DFT results

formula & symmetry & system & experiment & method & remark & result \\
\hline
AsB$_{6}$P$_{2}$Sb$_{3}$ & P3m1 & neutral point defect $\mathrm{Vac_{Sb}}$ (site 1 of 3), 48-site supercell & - & HISS & - & calculated largest gap near E$_{F}$ 0.594 eV; calculated energy separation between the highest filled and lowest empty states 0.594 eV; net μ$_{spin}$ per cell 1 μB; largest atomic spin magnetic moment 0.398 μB \\
Cl$_{5}$Cs$_{2}$Sc & P4/mmm & point defect $\mathrm{S_{Cl}}$ (6-fold site), 1 out of 20 & - & PBEsol & - & calculated largest gap near E$_{F}$ 2.978 eV; calculated energy separation between the highest filled and lowest empty states 0.000 eV \\
MgP$_{2}$ & Cmce & point defect $\mathrm{Sb_{P}}$ (3-fold site), 1 out of 48 & - & evGW0@PBEsol & - & calculated largest gap near E$_{F}$ 1.102 eV; calculated energy separation between the highest filled and lowest empty states 1.102 eV \\
RaSr3S4 & Cmmm & - & - & HSE06 & - & calculated largest gap near E$_{F}$ 3.335 eV; calculated energy separation between the highest filled and lowest empty states 3.335 eV \\
KSe & P$\bar{6}$2m & neutral point defect $\mathrm{K_{i}}$, 36-site supercell & - & AK13 & - & calculated largest gap near E$_{F}$ 1.124 eV; calculated energy separation between the highest filled and lowest empty states 0.000 eV \\
wolframite InTaO4 & P2/c & Cu substituting for Ta, 1 in 4 & - & HSEsol & - & calculated largest gap near E$_{F}$ 3.554 eV; calculated energy separation between the highest filled and lowest empty states 1.423 eV \\
ordered MoSe$_{1.6}$Te$_{0.4}$ & - & 2D slab & - & LDA & - & calculated largest gap near E$_{F}$ 1.468 eV; calculated energy separation between the highest filled and lowest empty states 1.468 eV \\
Ag$_{2}$S$_{2}$SeTe & Cc & point defect $\mathrm{Po_{Te}}$, 1 out of 8 & - & LDA & - & calculated largest gap near E$_{F}$ 1.115 eV; calculated energy separation between the highest filled and lowest empty states 1.115 eV \\
In6As5Sb & C2 & Fe substituting for In (next to 4 As), 1 in 24 & - & HSE06 & - & calculated largest gap near E$_{F}$ 0.762 eV; net μ$_{spin}$ per cell 5 μB; largest atomic spin magnetic moment 3.667 μB \\
4H-SiC & P63mc & Ti substituting for Si (site 1 of 2), 6.25% Ti & undoped SiC (4H, P63mc): band gap 3.26 eV (indirect) & HSE06 & - & calculated largest gap near E$_{F}$ 3.192 eV; calculated energy separation between the highest filled and lowest empty states 3.192 eV \\
Cu$_{2}$Se$_{5}$Sr$_{2}$Zr & C2/m & neutral point defect $\mathrm{Se_{i}}$, 30-site supercell & - & HSE06 & - & calculated largest gap near E$_{F}$ 1.158 eV; calculated energy separation between the highest filled and lowest empty states 1.158 eV \\
Cd4Hg2SeTe5 & P3m1 & neutral Te vacancy (site 1 of 5), 36-atom cell & - & r2SCAN & - & calculated largest gap near E$_{F}$ 0.729 eV; calculated energy separation between the highest filled and lowest empty states 0.729 eV \\
SiWO5 & C2/c & Bi substituting for Si, 1 in 4 & - & GW (G₀W₀@r2SCAN) & - & calculated largest gap near E$_{F}$ 1.945 eV; calculated energy separation between the highest filled and lowest empty states 0.933 eV \\
InN$_{8}$Sc$_{6}$Y & C2/m & point defect $\mathrm{Si_{N}}$ (next to 4 Sc and 2 Y), 1 out of 16 & - & HSE06 & - & calculated largest gap near E$_{F}$ 0.453 eV \\
Ga$_{2}$SSe$_{2}$ & Cm & neutral point defect $\mathrm{Vac_{Se}}$ (3-fold site), 30-site supercell & - & DD-r2SCANH & - & calculated largest gap near E$_{F}$ 1.009 eV; calculated energy separation between the highest filled and lowest empty states 1.009 eV \\
As$_{2}$Ga$_{3}$InP$_{2}$ & Pmm2 & - & - & HSE06 & - & calculated largest gap near E$_{F}$ 1.456 eV; calculated energy separation between the highest filled and lowest empty states 1.456 eV \\
InLiPdZr & F$\bar{4}$3m & point defect $\mathrm{Hg_{In}}$, 1 out of 8 & - & TASK & - & calculated largest gap near E$_{F}$ 0.954 eV; calculated energy separation between the highest filled and lowest empty states 0.000 eV \\
hexagonal WO3 & P6/mmm & - & WO3 (P6/mmm): band gap 2.81 eV (nanostructure, UV-vis diffuse reflectance) & CAM-B3LYP & - & calculated largest gap near E$_{F}$ 4.667 eV; calculated energy separation between the highest filled and lowest empty states 4.667 eV \\
CoLa$_{2}$O$_{6}$Pt & P2$_{1}$/c & neutral point defect $\mathrm{H_{i}}$, 40-site supercell & - & optB88-vdW & doubtful & calculated largest gap near E$_{F}$ 0.338 eV \\
CNa & Immm & - & - & SG4 & - & calculated largest gap near E$_{F}$ 3.402 eV; calculated energy separation between the highest filled and lowest empty states 3.402 eV \\
Sr2SbSnAs & P-1 & Ge substituting for As, 1 in 6 & - & HSE06 & - & calculated largest gap near E$_{F}$ 0.407 eV; calculated energy separation between the highest filled and lowest empty states 0.407 eV; net μ$_{spin}$ per cell 1 μB; largest atomic spin magnetic moment 0.178 μB \\
In$_{2}$MnS$_{2}$Se$_{2}$ & C2 & neutral point defect $\mathrm{Vac_{S}}$, 35-site supercell & - & HSE06 & - & calculated largest gap near E$_{F}$ 2.279 eV; calculated energy separation between the highest filled and lowest empty states 2.279 eV; net μ$_{spin}$ per cell 25 μB; largest atomic spin magnetic moment 4.471 μB \\
In4Al3P5Sb2 & Cm & Ga substituting for Al (site 3 of 3), 16.7% Ga & - & PBEsol & - & calculated largest gap near E$_{F}$ 0.448 eV; calculated energy separation between the highest filled and lowest empty states 0.448 eV \\
Fr$_{2}$Te$_{3}$ & Cc & point defect $\mathrm{As_{Te}}$ (5-fold site), 1 out of 18 & - & r2SCAN & - & calculated largest gap near E$_{F}$ 0.496 eV; calculated energy separation between the highest filled and lowest empty states 0.496 eV \\